Simulation summary

Formula & Space group & Case & Method & Result & experimental value \\
\hline
RbIrS2 & P-3m1 & - & HSE06 & volume 21.3 Å³/atom & - \\
Li2O & Pnma & at 4 GPa & LAK & calculated band gap 7.68 eV & Li2O (Fm-3m) at ambient pressure: optical gap = 6.6 eV (optical absorption) \\
Na₂AgAuTe₂ & P-6m2, #187 & - & MS0 & calculated band gap 0.00 eV & - \\
HfMn2Al5 & I4/mmm & - & PBEsol & density of states within about 0.4 eV of the Fermi level 0.432 states/eV per atom; largest spin moment on one atom 2.172 μB & - \\